First-principles data

According to DFT-r2SCAN, barium thioaluminate (BaAl$_2$S$_4$) in Ama2 has an atomic volume of 26.4 A^3/atom.

According to DFT (LDA), SnCdPb$_2$Te$_4$ in R$\bar{3}$m has an atomic volume of 30.2 A^3/atom.

According to MACE-MPA-0+D3(BJ) (machine-learned potential), ordered CaOBr$_{0.75}$Cl$_{0.25}$ in Cm has an atomic volume of 21.1 A^3/atom.

At the PET-MAD-S 1.6 (machine-learned potential) level, AgRbK2OI2 in I4mm shows an atomic volume of 34.4 A^3/atom.

At the SCAN+rVV10 level, Ge$_3$S$_5$Se in Cm ((001) in-plane biaxial strain of +2%) shows an atomic volume of 21.0 A^3/atom.

According to SevenNet-0 (machine-learned potential), InCu$_4$Ca in F$\bar{4}$3m has an atomic volume of 15.9 A^3/atom.

According to r2SCAN+rVV10, BeHgMgS$_3$ in Imm2 ((001) in-plane biaxial strain of -1.5%) has an atomic volume of 20.2 A^3/atom.

According to DFT (LDA), HgCs$_2$Te$_2$ in I4/mmm has an atomic volume of 49.7 A^3/atom.

At the BEEF-vdW level, SnRb$_2$F$_2$Cl$_4$ in C2/m shows an atomic volume of 28.8 A^3/atom.

According to HISS+SOC, AlGa$_3$BAs$_5$ in R3m has an atomic volume of 20.7 A^3/atom.

At the DFT-r2SCAN level, Al$_2$Si$_2$S$_5$O in Cm shows an atomic volume of 17.6 A^3/atom.

According to MEAM (force field), Ni$_5$Ti in Cmmm (uniaxial strain ε = -2% along [001]) has an atomic volume of 11.6 A^3/atom.

At the SCAN+rVV10 level, PtAl4Si in P4/mmm shows an atomic volume of 17.1 A^3/atom.

At the DFT-PBEsol level, Ag2ZnSiSe2S2 in C2 shows an atomic volume of 21.7 A^3/atom.

At the DFT-HSE06 level, Cu$_8$PtNi in P4/m shows an atomic volume of 12.2 A^3/atom.

According to r2SCAN+SOC, AuNb$_7$ in P4/mmm has an atomic volume of 17.9 A^3/atom.

Measurements on MgTe (P63mc) find a volume of 32.42 Å³/atom (diffraction). According to PET-OMat-S (machine-learned potential), magnesium telluride (MgTe) in F$\bar{4}$3m has an atomic volume of 34.5 A^3/atom.

As measured, unstrained AuTi (Pm-3m) has a volume of 17.23 Å³/atom (diffraction). At the DFT-HSE06 level, B19 AuTi ((001) in-plane biaxial strain of +1.5%) shows an atomic volume of 17.2 A^3/atom.

At the DFT (LDA) level, ordered InP$_{0.5}$Sb$_{0.5}$ in R3m shows an atomic volume of 29.2 A^3/atom.

At the DFT-PBEsol level, Al$_2$GeTe in I$\bar{4}$2d shows an atomic volume of 26.6 A^3/atom.

At the r2SCAN+rVV10 level, ZnVSc$_2$ in P4/mmm (remark: not the ground state; doubtful) shows an atomic volume of 18.2 A^3/atom.

According to DFT-HSE06, RbKO6 in C2/m has an atomic volume of 17.9 A^3/atom.

According to DFT-PBEsol, CdSn3Se4 in P4/mmm has an atomic volume of 25.4 A^3/atom.

At the DFT-HSE06 level, In$_2$CO in R$\bar{3}$m shows an atomic volume of 14.6 A^3/atom.

According to r2SCAN-L, Zr2S in P-3m1 has an atomic volume of 20.3 A^3/atom.

According to WC, Pd$_2$ScMg$_2$ in C2/m (uniaxial strain ε = +1.6% along [001]) has an atomic volume of 17.3 A^3/atom.

At the MACE-MPA-0+D3(BJ) (machine-learned potential) level, CFC-13 (CClF$_3$) in Cmc2$_1$ (at 4 GPa) shows an atomic volume of 13.3 A^3/atom.

At the HISS level, ordered Hg$_{0.2}$Zn$_{0.8}$Se$_{0.4}$Te$_{0.6}$ in R3m shows an atomic volume of 27.3 A^3/atom.

At the PET-MAD-S 1.6 (machine-learned potential) level, ZrHfCSe in P6$_3$mc shows an atomic volume of 16.1 A^3/atom.

At the mBEEF level, Al$_3$GaN$_3$P in Amm2 shows an atomic volume of 12.6 A^3/atom.

According to MACE-MPA-0 (machine-learned potential), HfIn3N4 in Pm-3m has an atomic volume of 12.9 A^3/atom.

At the HISS level, K$_3$Cs$_3$TeS$_2$Se$_3$ in R3 shows an atomic volume of 40.3 A^3/atom.